Computed values

YAlO2S (P4mm, no. 99), neutral O vacancy defect (Vac_{O}), 40-atom simulation cell / HSE06 hybrid DFT / largest shift of a host atom 0.039 Å
rock-salt SnSe (Fm-3m, no. 225), Co substitutional on Sn (Co_{Sn}), 6.25% Co doping / DFT-LDA / computed gap between filled and empty levels 0.000 eV
D019 WIr3 (P63/mmc), Ag substituting for W, 1 in 6 / BLYP / density of states within about 0.4 eV of the Fermi level 0.592 states/eV per atom
NbGe2 (P3212, no. 153) / AM05 / density of states within about 0.4 eV of the Fermi level 0.357 states/eV per atom
Sc4AgZn (P4/mmm, no. 123) / DFT (PBEsol) / bulk modulus 71 GPa
Fe2Pt3Ni3 (Pmmm, no. 47) / optPBE-vdW / density of states within about 0.4 eV of the Fermi level 1.007 states/eV per atom / spin polarisation near the Fermi level -51.69 % / largest spin moment on one atom 3.038 μB
Y3Ir(010) surface (Pnma, no. 62), slab thickness = 9.2 Å / r2SCAN meta-GGA / computed band gap 0.0 eV; vs experiment: bulk Y3Ir (Pnma): band gap 0 eV (metallic, no gap)
TiPtS3Se (Cm, no. 8) / r²SCAN+D3(BJ) / lattice constant a 12.62 Å / lattice constant b 3.496 Å / lattice constant c 5.859 Å
CdZn3Te4 (R3m, no. 160), Ga substitutional on Cd (Ga_{Cd}), 1 out of 4 / r²SCAN+SOC (remark: doubtful: it includes the strain energy of another functional's geometry) / substitution energy 1.2 eV
NbPd8 (I4/mmm, no. 139) / SevenNet-l3i5 (machine-learned potential) / lowest optical phonon at the zone centre (negative if imaginary) 102.3 cm⁻¹
Ti6CuGa2 (P-62m, no. 189), neutral Ti vacancy defect (Vac_{Ti}) (13-fold site), pure-element reservoirs, 27-atom supercell / r²SCAN+D3(BJ)-ATM / formation energy 3.0 eV
ZrTiNi2Ge2(11-20) surface (R3m, no. 160), slab thickness = 6.0 Å / N12 (remark: doubtful: it includes the strain energy of another functional's geometry) / surface energy 2.3 J/m2